Simulation summary

- ordered InAs$_{0.75}$Sb$_{0.25}$ (space group Cm): PET-OMAD-S (machine-learned potential) average volume per atom 29.8 Å3/atom
- BiSb$_5$Te$_9$, isolated sheet, uniaxial strain of -1% in the sheet plane, transverse to the shortest primitive vector: PET-OMat-S+D3(BJ) (machine-learned potential) strain energy per atom 0.435 meV/atom, uniaxial stress as force per unit width (positive for tension) -0.444 N/m
- rock-salt strontium selenide, at p = 1 GPa: r²SCAN m.p. 2695 K; vs observed: SrSe (Fm-3m) at ambient pressure: melting point 1873 K (phase diagram)
- Mo$_4$FeCoB$_4$ (space group P4/m), (110) in-plane biaxial strain of -1%: DFT-LDA net magnetization 0.19 Bohr magnetons per atom
- Ir2CoNi5Si8 (space group Pm), at 1.5 GPa: GGA-PBE density of states within about 0.4 eV of the Fermi energy 0.322 states/eV per atom
- cadmium iodide (CdI$_2$), isolated sheet, +1% equibiaxial in-plane strain: HSE06@PBE ionization potential (IP) 6.93 eV
- Ag$_3$Sn (space group P$\bar{6}$m2), at p = 10 GPa: DFT-LDA ΔV/V$_0$ -7.456 %
- WMoO6 (space group P4cc), +0.5% biaxial strain in the (001) plane: HSE06@PBE calculated E$_g$ 2.42 eV
- In4NSb3 (space group Amm2): DFT-LDA average volume per atom 28.0 Å3/atom
- Ba$_2$BiTaO$_6$ (space group P4/mmm), at p = 8 GPa: DFT-LDA cell parameter a 4.173 Å, cell length c 8.358 Å, density 8.678 g/cm³, mean nearest-neighbour (NN) spacing 2.205 Å, d$_{min}$(O–first shell) 1.906 Å, longest O–X distance (X = first-shell neighbor) 2.086 Å
- Au$_4$NI (space group I$\bar{4}$m2): r²SCAN density of states within about 0.2 eV of the Fermi energy 0.136 states/eV per atom
- In$_2$AlN$_2$As (space group P3m1): DFT-LDA average volume per atom 16.7 Å3/atom
- LiAgIn$_2$S$_4$ (space group I$\bar{4}$): PET-OMat-S (machine-learned potential) average volume per atom 24.3 Å3/atom
- Cd$_4$Ca$_4$As$_3$PCl$_4$ (space group P$\bar{6}$m2), (0001) in-plane biaxial strain of +0.5%: GGA-PBE calculated E$_g$ 0.00 eV
- gold (Au): GGA-PBEsol average volume per atom 17.0 Å3/atom; vs observed: volume 16.88 Å³/atom (293 K, diffraction)
- tantalum disulfide (TaS$_2$), isolated sheet, at the lattice parameters of TaSe$_2$: GGA-PBE (remark: without LO-TO splitting) highest-frequency Γ mode without LO–TO splitting 345 cm-1